First-principles data

crystal	symmetry	case	measured	theory	remark	result
orthorhombic Cu1 I1 In1 P1	I2₁2₁2₁	shear strain of +4.5% between the [010] and [001] directions	-	DFT-HSE06	doubtful: the step to a band edge, which was taken from another method's bands, may not hold here	calculated band gap E_g 1.0 eV
monoclinic ordered Ga₁.₅Al₀.₅O₃	Cm	-1.5% [001] uniaxial strain	-	GFN1-xTB (tight binding)	-	strain energy E_s 1.440 meV/atom; applied uniaxial stress (σ > 0 for tension) -2.774 GPa
BaPbSn2O6	P4/mmm	-	-	LAK	doubtful	orientationally averaged effective hole mass (harmonic average) 1.458 m₀
beta-GaSe	P63/mmc	-0.8% biaxial strain in the (0001) plane	unstrained GaSe (hexagonal, P63/mmc): a = 3.755, c = 15.94 Å, density 5.03 g/cm³	PBE+D3(BJ)	-	a 3.737 Å; c lattice constant 15.97 Å; calculated density 5.115 g/cm3; mean nearest-neighbour distance 2.453 Å; shortest Ga nearest-neighbour distance 2.441 Å; longest Ga bond length in the first coordination shell 2.466 Å
In2GaAlO6	R3	-	-	SevenNet-0 (machine-learned potential)	-	frequency of the lowest Γ-point optical mode (negative values denote imaginary frequencies) 126.7 1/cm
trigonal Cd5 Hg1 Se5 Te1	P3m1	-	-	LAK	-	effective mass of electrons 0.08 m₀
trigonal Ag2 Cr1 F6	P-3m1	-	-	DFT-r2SCAN	-	magnetic moment per atom 0.2 Bohr magnetons per atom
wurtzite GaN	P63mc	at 3 GPa	GaN (P63mc) at ambient pressure: volume 11.52 Å³/atom (diffraction)	DFT-PBE	-	atomic volume 12 Å³ per atom
InAlN2	P3m1	-	-	DFT-PBEsol	-	atomic volume 13 Å³ per atom
CsSn2PCl6	P4/mmm	-	-	DFT-PBE	-	atomic volume 34 Å³ per atom
BaMn2Sb2O7	C2	-	-	PBE+U	-	atomic volume 17 Å³ per atom
orthorhombic O2 Ti1	Pnma	-	O2 Ti1 (rutile, P42/mnm): static permittivity 85 (microwave substrate)	DFT-PBEsol	-	static dielectric constant ε_0 13